compound & symmetry & system & theory & remark & E$_{form}$ [eV/atom] & experiment \\
\hline
V$_2$S$_3$Te & P3m1 & - & DFT (LDA) & doubtful: it includes the strain energy of another functional's geometry & -0.8 & - \\
VTa$_2$Si$_6$ & C222 & - & DFT-PBEsol & - & -0.6 & - \\
Pb$_3$Y$_5$ & P6$_3$/mcm & - & WC & doubtful: it includes the strain energy of another functional's geometry & -0.6 & formation enthalpy = -519 kJ/mol (give or take 0.037, by direct synthesis calorimetry) \\
Mg3ZnO4 & P2/m & - & DFT-PBE & - & -2.3 & - \\
ZrSSe & - & nanosheet & RPBE & - & -1.4 & - \\
Ti$_2$LiTe$_4$ & Fd$\bar{3}$m & - & MACE-MPA-0 (machine-learned potential) & - & -0.7 & - \\
MnP-type vanadium monosulfide & - & - & DFT-PBE & - & -0.9 & VS (phase not stated): formation enthalpy = -188 kJ/mol (298 K) \\
TiNbPb$_2$O$_6$ & P4/mmm & - & SevenNet-l3i5 (machine-learned potential) & - & -2.1 & - \\
MoSeTe & P$\bar{6}$m2 & - & DFT (LDA) & doubtful: it includes the strain energy of another functional's geometry & -0.5 & - \\
NbCo$_3$Li$_2$O$_8$ & R$\bar{3}$m & - & DFT (r2SCAN) & doubtful: it includes the strain energy of another functional's geometry & -1.9 & - \\
Al$_2$SiO$_5$ & Cmcm & - & DFT (r2SCAN) & - & -3.2 & Al2SiO5 (phase not stated): formation enthalpy = -619.5 kcal/mol, or -3.358 eV/atom (298 K) \\
Ni6BSi2 & P-62m & - & DFT (r2SCAN) & doubtful: it includes the strain energy of another functional's geometry & -0.5 & - \\
CsCNS & Pnma & - & MACE-MPA-0 (machine-learned potential) & - & -0.5 & formation enthalpy = -50 kcal/mol (298 K, thiocyanate) \\
PdCo & P$\bar{6}$m2 & - & LAK & doubtful: it includes the strain energy of another functional's geometry & 0.2 & - \\
Pb$_2$Cs$_2$Cl$_3$Br$_3$ & P$\bar{4}$m2 & - & DFT-PBEsol & - & -1.5 & - \\
Ga$_5$InS$_6$ & Cm & - & PBE+D3(BJ) & - & -0.7 & - \\